We ran mBJ on AuZn2AlTe4 (I-42m) (on the lattice of AgZn2AlTe4) and found that its calculated energy band gap is 1.61 eV.
When ZnSb2S (R3m) is calculated with PBEsol+D3, the mean atomic volume is 25.7 A^3/atom.
We ran LDA on AuCOBr (No. 59) (remark: doubtful: it relaxed to a cell whose proportions differ from the given one's by over 8%) and found that its calculated E_g^dir is 2.735 eV.
When Sc₂GaAl (No. 225) is calculated with r²SCAN, the mean atomic volume is 18.9 A^3/atom.
We ran optPBE-vdW on Ga2AlAs2P (Cm) and found that its formation energy is -0.43 eV per atom.
We ran HSE06 on Ba₂MgS₂BrCl (No. 107) and found that its harmonic mean of the directional hole effective masses is 0.775 m_e and its mixing energy relative to Ba₂MgS₂Br₂ and Ba₂MgS₂Cl₂ in the I4/mmm structure is 1.293 meV atom⁻¹.
When RuIn₃ (No. 136) (+2.4% [110] uniaxial strain) is calculated with PBEsol (remark: without LO-TO splitting), the maximum zone-center phonon frequency (no LO-TO splitting) is 247 cm^-1.
We ran PBEsol on InAuI₂ (No. 12) (-1% [100] uniaxial strain) and found that its mean atomic volume is 37.6 A^3/atom.
We ran PBEsol on CaCu₄Cd (No. 216) and found that its mean atomic volume is 15.1 A^3/atom.
We ran r²SCAN on Pt₃Pd₃Ag₃CdIn₂ (No. 35) and found that its electronic DOS in a window of about ±0.4 eV centered on the Fermi energy is 0.269 states/eV per atom, its arithmetic mean of the Voigt and Reuss shear moduli is 46.53 GPa, its VRH Young's modulus is 126.3 GPa, its VRH Poisson's ratio is 0.357, its longitudinal sound speed in the polycrystalline material is 4.011 km/s and its polycrystalline transverse sound velocity is 1.889 km/s.
We ran B3LYP on rhombohedral LaAlO₃ (No. 167) ((101̄0) plane strained biaxially by +0.8%) and found that its calculated energy band gap is 5.69 eV. Measurements on unstrained LaAlO3 (R-3c) find a band gap of 5.6 eV (single crystal, optical measurement).
We ran PBEsol on Ba2GdSbO6 (Fm-3m) and found that its D_calc is 7.137 g/cm3, its mean nearest-neighbor separation is 2.218 Å, its a-axis length is 8.456 Å and its average Gd-site bond length (6 nearest neighbors) is 2.234 Å. Experiment gives it a density of 7.054 g/cm³ and a = 8.488 Å.